(11-20) PbSnSTe surface (R3m, rhombohedral), 4.3 Å film by PBEsol → IP 4.7 eV
beta-gallium selenide (P63/mmc, hexagonal), freestanding sheet, 2 layers by optB86b-vdW → IP 5.6 eV [experiment: GaSe (P-6m2): ionisation energy = 5.4 eV (ultraviolet photoemission in ultrahigh vacuum)]
BiSbSeTe2 (R3m, rhombohedral), freestanding sheet, 2 layers by HSE06 (remark: doubtful) → IP 5.3 eV
Bi4O4Cl3Br (Amm2, orthorhombic), freestanding sheet, 2 layers by r2SCAN+D4 (remark: doubtful) → IP 7.6 eV
(0001) corundum-type gallium oxide surface, 9.0 Å film by PBEsol → IP 6.9 eV
(100) tetragonal strontium titanate surface, 5.6 Å film by PBE → IP 5.5 eV [experiment: SrTiO3 (cubic perovskite, Pm-3m): ionisation energy = 7.5 eV ((001) face, photoelectron spectroscopy)]
3R-molybdenum disulfide (R3m, rhombohedral), freestanding sheet, 2 layers by r2SCAN+D3(BJ) (remark: doubtful) → IP 5.7 eV [experiment: MoS2 (2H monolayer, P63/mmc): ionisation energy = 6.02 eV (monolayer, UPS)]
Zn2SSe (P3m1), (11-20) surface, 7.9 Å film by HSE06@PBE → IP 6.7 eV
(100) orthorhombic magnesium germanium nitride surface (Pna21, orthorhombic), 8.3 Å film by r2SCAN+D3(BJ)-ATM → IP 5.0 eV
rutile GeO2 (P42/mnm), (100) surface, 11.0 Å film by RPBE → IP 8.3 eV
(110) gallium antimonide surface, 4.3 Å film by LAK → IP 4.9 eV [experiment: ionisation energy = 4.91 eV ((110) face)]
(100) Sr2ZrSnO6 surface (P4/mbm, tetragonal), 8.7 Å film by HSE03 → IP 6.8 eV